Formula	Space group	Theory	Result	experiment
Gd2GeO4(CO3)	P-1	r2SCAN meta-GGA	average Bader volume of Gd 14.3 Å^3; average Bader volume of Ge 7.9 Å^3; average Bader volume of C 2.9 Å^3; average Bader volume of O 13.8 Å^3	-
Ge2Nb2Ti	P4/mbm	r2SCAN meta-GGA	CIE L* 76; CIELAB red-green coordinate a* 4; CIE b* 2; CIELAB chroma C* 4	-
C9H15N9OZn	Cc	r2SCAN+rVV10	C44 6.1 GPa; C55 7.9 GPa; C66 7.3 GPa; C15 4.4 GPa; C25 4.6 GPa; C35 5.8 GPa	-
Ba2NiO6Te	R-3m	r2SCAN+U	maximum local spin magnetic moment μ_spin within a sphere 1.68 Bohr magnetons	-
CuOScTe	P4/nmm	r2SCAN meta-GGA	shortest Sc–O distance 2.12 Å; shortest Cu–Te distance 2.65 Å	-
Y6SnS4	Cmcm	r2SCAN meta-GGA	mean atoms-in-molecules (AIM) charge on Y 1.55 e; mean atoms-in-molecules (AIM) charge on Sn -2.26 e; mean atoms-in-molecules (AIM) charge on S -1.74 e	-
NaO8S2Tm	P21/m	r2SCAN meta-GGA	average Bader volume of Na 8.7 Å^3; average Bader volume of Tm 12.0 Å^3; average Bader volume of S 3.3 Å^3; average Bader volume of O 15.2 Å^3	-
strontium nitride bromide	R-3m	r2SCAN + spin-orbit coupling	SOC-induced valence-band spin splitting 0.00 meV; linear-in-k valence-band spin-splitting parameter 0.00 eV Å; conduction-electron spin splitting 0.00 meV; conduction-band spin-splitting constant α 0.00 eV Å	-
Hg2In3NiY3	P-62m	r2SCAN meta-GGA	mean atoms-in-molecules (AIM) charge on Y 1.67 e; mean atoms-in-molecules (AIM) charge on Ni -0.94 e; mean atoms-in-molecules (AIM) charge on Hg -1.62 e; mean atoms-in-molecules (AIM) charge on In -0.28 e	-
Na3Cr2PuS6	C2/m	r2SCAN shifted to the HSE06 gap	computed absorption onset energy minus bandgap 0.41 eV; direct-transition absorption onset at α = 10 × 10⁴ cm⁻¹ 2.13 eV; direct absorption coefficient at 589 nm 6.9 per μm; ideal solar cell efficiency for a 0.5 μm thick absorber with direct absorption only 18.6 %	-
Co2SnTi	P63/mmc	r2SCAN meta-GGA	total magnetic moment per atom 0.50 Bohr magnetons per atom	Co2SnTi (Fm-3m): saturation moment per atom 0.49 μB
Mn2N8PtSr8	C2/m	r2SCAN meta-GGA	maximum local spin magnetic moment μ_spin within a sphere 1.24 Bohr magnetons	-